Calculations on ScNi (Pm-3m) with LDA yield an atomic volume of 15 Å³ per atom. Experimentally, it has a volume of 15.94 Å³/atom (diffraction).